Simulation summary

Calculations on CuLa$_{2}$AsS$_{5}$ [Cmc2$_{1}$, no. 36] with HSE yield a theoretical least direct gap of 1.65 eV and a theoretical band gap with spin-orbit coupling of 1.15 eV.
Calculations on Y4Ir3Pd [P4/mmm] with r²SCAN yield a magnetic moment of 0.05 μB/atom.
Calculations on YHf2P3 [Immm] with r²SCAN yield a nearest neighbours (Hf–P) of 2.64 Å and a nearest neighbours (Y–P) of 2.68 Å.
Calculations on AlRh$_{4}$Mg$_{3}$ [P4/mmm, no. 123] with r²SCAN yield an absorption of a small sphere in water (400 to 700 nm) of 24 μm²/μm³ and an absorption of a small sphere in water (700 to 1350 nm) of 6.4 μm²/μm³.
With r²SCAN, we obtain for IrO$_{2}$F [Cc, no. 9] a resistivity times mean free path along worst axis of 418 ×10⁻¹⁶ Ω m².
With r2SCAN+U shifted to the HSE06 gap, we obtain for SrMnO3 [C2/m] a refractive index at long wavelengths of 2.15, an electronic permittivity of 4.64, a refractive index at 589 nm of 2.24, a birefringence at long wavelengths of 0.269, a birefringence at 589 nm of 0.316 and a Abbe number of 19. Measurements on SrMnO3 (cubic perovskite, Pm-3m) find an electronic permittivity of 7.6 (ceramic, 300 K, infrared reflectivity above the phonon frequencies).
With r²SCAN, we obtain for SnInAu$_{3}$ [Pmmn, no. 59] an elastic constant (C11) of 79.5 GPa, an elastic constant (C12) of 76.9 GPa, an elastic constant (C13) of 76.5 GPa, an elastic constant (C22) of 167 GPa, an elastic constant (C23) of 83.7 GPa and an elastic constant (C33) of 109 GPa.
Calculations on Hf2TiPd [P4/mmm] with r²SCAN yield a plasma frequency of 3.16 eV, a rms Fermi velocity of 3.16 ×10⁵ m/s, a resistivity times mean free path of 16.7 ×10⁻¹⁶ Ω m², a lowest plasma frequency of 3.15 eV, a highest plasma frequency of 3.18 eV and a resistivity times mean free path along best axis of 16.6 ×10⁻¹⁶ Ω m².
With r²SCAN, we obtain for Rh$_{6}$FeCr$_{5}$ [Immm, no. 71] a states at the Fermi level per eV per atom of its element (Cr 3d) of 0.89, a states at the Fermi level per eV per atom of its element (Fe 3d) of 0.90 and a states at the Fermi level per eV per atom of its element (Rh 4d) of 0.66.
Calculations on AuZnGa2 [P21/m] with r²SCAN yield an elastic constant (C11) of 107 GPa, an elastic constant (C12) of 72.7 GPa, an elastic constant (C13) of 80.4 GPa, an elastic constant (C22) of 139 GPa, an elastic constant (C23) of 49.8 GPa and an elastic constant (C33) of 173 GPa.
With r²SCAN, we obtain for Nd$_{3}$Si$_{2}$O$_{8}$Cl [Pnma, no. 62] an electron effective mass of 1.10 m_e.
Calculations on Zn$_{3}$Co$_{13}$ [Amm2, no. 38] with r²SCAN yield a resistivity times mean free path along worst axis of 13.1 ×10⁻¹⁶ Ω m² and a spin polarisation of current of 86 %.